r²SCAN predicts that LaYGeSe (R3m) has a calculated E_gap of 0.00 eV.
mBJ gives Ga2AlP2Bi (I-4m2) a calculated smallest valence-to-conduction band gap at the same k-point of 0.566 eV.
LDA gives IrRhAl4 (C2/m) a density of states within about 0.2 eV of the Fermi energy of 0.226 states/eV per atom.
PET-MAD-S 1.6 (machine-learned potential) predicts that Ti2Sn3C5 (P3m1) has an arithmetic mean of the Voigt and Reuss shear moduli of 72.01 GPa, a VRH Young's modulus of 184.6 GPa, a C11 of 264.0 GPa, a C12 of 109.2 GPa, a C13 of 93.31 GPa and a C33 of 178.1 GPa.
PET-OMAD-S+D3(BJ) (machine-learned potential) predicts that Na3TeF (Pm-3m) has a mean phonon thermal conductivity κph at a temperature of 300 K of 2.063 W/m-K and an orientation-averaged phonon thermal conductivity at 300 K for isotopically pure material of 2.076 W/m-K.
MACE-MPA-0 (machine-learned potential) predicts that Al4Sn (I4/m) has a C44 of 23.07 GPa, a Poisson's ratio (Voigt–Reuss–Hill average) of 0.374, a polycrystalline longitudinal elastic wave velocity vl of 4.563 km s⁻¹, a polycrystalline transverse sound velocity of 2.044 km s⁻¹ and a Debye temperature from elastic constants of 259.9 K.
PBEsol predicts that LiBa2AgAs2 (P-6m2) has an atomic volume of 26.5 Å³/atom.
HSEsol predicts that TaNbCu3Al3 (P4mm) (+3% biaxial strain in the (001) plane, other dimensions held) has a calculated E_gap of 0.00 eV.
MS-B86bl predicts that LiTiPtGa (F-43m) has an atomic volume of 14.2 Å³/atom.
r²SCAN+SOC predicts that WAl (Fd-3m) has a density of states within about 0.2 eV of the Fermi energy of 0.188 states/eV per atom.
PET-OMat-S (machine-learned potential) predicts that CaCdYZn (P4mm) has an enthalpy of formation of -0.34 eV/atom.
r²SCAN gives Zr4NiRu (I422) a lowest optical phonon frequency at Γ (imaginary shown as negative) of 79.23 cm⁻¹.
LDA predicts that wurtzite BeO (P6_3mc) (-2% biaxial strain in the (10-10) plane) has a lowest optical phonon frequency at Γ (imaginary shown as negative) of 329.8 cm⁻¹, a mean electronic dielectric constant ε∞ of 3.096 and a direction-averaged n(0) of 1.760. Experimentally, unstrained BeO (bromellite (wurtzite type), P63mc) has a refractive index of 1.719 (at 589 nm). Experimentally, unstrained BeO (wurtzite, P63mc) has an electronic permittivity of 2.95.
PET-OMat-S (machine-learned potential) gives CaAu2Sn2 (I4/mmm) a lowest optical phonon frequency at Γ (imaginary shown as negative) of -43.31 cm⁻¹.
HSEsol predicts that MgLa2Hg3 (P4/mmm) has a density of states within about 0.2 eV of the Fermi energy of 0.686 states/eV per atom.
r²SCAN predicts that SrZnIn2Sn (I4mm) has a room-temperature resistivity of 34.7 μΩ-cm.
r²SCAN predicts that Mg2Si2PSb3 (C2) has a direction-averaged hole mass mh (harmonic mean) of 0.237 m_e and an ω_max(Γ) of the simulation cell of 430.3 cm⁻¹.
PBEsol gives CrGeS2 (R-3m) (remark: not the ground state) a compression modulus of 67 GPa.
r²SCAN gives AuAlS2 (R-3m) an atomic volume of 19.3 Å³/atom.
MS1 predicts that CsRbLi2Br4 (Amm2) has an enthalpy of formation of -1.83 eV/atom.
PBEsol gives Ca2PdSe (R-3m) a C33 of 80.96 GPa, a C44 of 34.12 GPa, a Poisson's ratio (Voigt–Reuss–Hill average) of 0.285, a polycrystalline longitudinal elastic wave velocity vl of 4.306 km s⁻¹, a polycrystalline transverse sound velocity of 2.361 km s⁻¹ and a Debye temperature from elastic constants of 268.5 K.
PET-OMat-S (machine-learned potential) gives Sr2Cu2InSi (P4mm) (remark: without LO-TO splitting) a highest optical phonon frequency at Γ of 254 cm⁻¹.
PBEsol predicts that Be3HgS3Se (P3m1) has an enthalpy of formation of -0.71 eV/atom.
PBEsol+DMFT gives TiSe2 (R3m) a largest long-lived d-shell local moment in the paramagnetic state of 0.095 μB, a maximum instantaneous local moment of a d shell of 1.471 μB and an effective mass enhancement of 1.096.
PBEsol+D3(BJ)-ATM predicts that CuI (C2/m) (remark: without LO-TO splitting) has a highest optical phonon frequency at Γ of 252 cm⁻¹. In the lab, CuI (F-43m) shows a highest zone-centre phonon of 133 cm⁻¹ (single crystal, 80 K, Raman).
SevenNet-l3i5+D3(BJ) (machine-learned potential) gives Sr2LuBiO6 (Fm-3m) an ω_max(Γ) of the simulation cell of 780.4 cm⁻¹.
PBEsol gives Mo2IrRh (P4/mmm) a density of states within about 0.2 eV of the Fermi energy of 0.531 states/eV per atom, an average vF of 6.819 10⁵ m/s, an arithmetic mean of the Voigt and Reuss shear moduli of 183.8 GPa, a VRH Young's modulus of 462.5 GPa, a C11 of 466.2 GPa and a C12 of 271.7 GPa.
r²SCAN predicts that InAl2N3 (Cmc21) has a lattice parameter a of 9.759 Å, a lattice parameter b of 5.611 Å, a unit cell dimension c of 5.199 Å, a density of 4.918 g/cc and an average distance from each atom to its closest neighbor of 1.934 Å.
PBEsol gives Mn3NiAs (P-4m2) (on the lattice of Mn3PtAs) an average distance from each atom to its closest neighbor of 2.422 Å and an average of the 8 shortest interatomic distances from the Ni site of 2.611 Å.
DD-PBE0 gives SnCd2Zn2Te5 (R3m) a calculated E_gap of 1.22 eV.
PBEsol predicts that Mg2SiO4 (P-3m1) (+1.2% uniaxial strain along [1-100]) (remark: without LO-TO splitting) has a highest optical phonon frequency at Γ of 955 cm⁻¹. As measured, unstrained Mg2SiO4 (Fd-3m) has a highest zone-centre phonon of 834 cm⁻¹ (Raman).
r²SCAN+D3(BJ) gives HfIr2Ga (I4/mmm) an atomic volume of 15.4 Å³/atom.